At the r2SCAN meta-GGA level, lead(II) sulfide (Amm2) (+1.5% biaxial strain in the (001) plane) shows an atomic volume of 31.3 A^3/atom. Experiment gives unstrained PbS (Fm-3m) a volume of 26.15 Å³/atom (diffraction).
According to DFT (PBEsol), L12 Fe$_3$Ga (Pm$\bar{3}$m) (spins parallel) has an atomic volume of 11.6 A^3/atom. As measured, Fe3Ga (Pm-3m) has a volume of 12.45 Å³/atom (diffraction).
According to r2SCAN meta-GGA, Fe$_5$Ni$_3$ (Cmmm) has an atomic volume of 11.4 A^3/atom.
According to DFT (PBEsol), BaSrSi$_4$ (P2/m) has an atomic volume of 23.8 A^3/atom.
At the PET-OMat-S+D3(BJ) (machine-learned potential) level, chalcopyrite zinc silicon phosphide (+1.6% biaxial strain in the (001) plane) shows an atomic volume of 18.9 A^3/atom.
At the SevenNet-l3i5 (machine-learned potential) level, MgCd$_2$Sn$_2$Se$_5$ (R$\bar{3}$m) shows an atomic volume of 24.8 A^3/atom.
At the DFT (PBEsol) level, PtRhNi (P3m1) shows an atomic volume of 13.3 A^3/atom.
According to r2SCAN meta-GGA, monoclinic gallium(III) sulfide (+3.6% biaxial strain in the (001) plane) has an atomic volume of 23.2 A^3/atom. Measurements on unstrained Ga2S3 (Cc) find a volume of 21.34 Å³/atom (294 K, diffraction).
At the revTPSS level, Al$_2$GaP$_2$As (I4mm) shows an atomic volume of 16.9 A^3/atom.
At the mBEEF level, infinite-layer GdNiO$_2$ shows an atomic volume of 12.0 A^3/atom.
At the DFT (PBEsol) level, Ba3CaO4 (Cmmm) shows an atomic volume of 18.9 A^3/atom.
At the DFT (PBEsol) level, Pb2Lu2ZnW2O12 (R-3) shows an atomic volume of 12.4 A^3/atom.